DFT results

Crystal	Symmetry	Theory	Energy of formation [eV per atom]	expt.
BaCuTeF	#129	r2SCAN	-2.14	-
Li₆ReO₆	#2	r2SCAN	-2.07	-
Mo₂MnB₂	#71	r2SCAN	-0.43	-
A15 Mo3Ga	Pm-3n	r2SCAN	-0.19	formation enthalpy = -66.4 kJ/mol (powder, high-temperature direct synthesis calorimetry)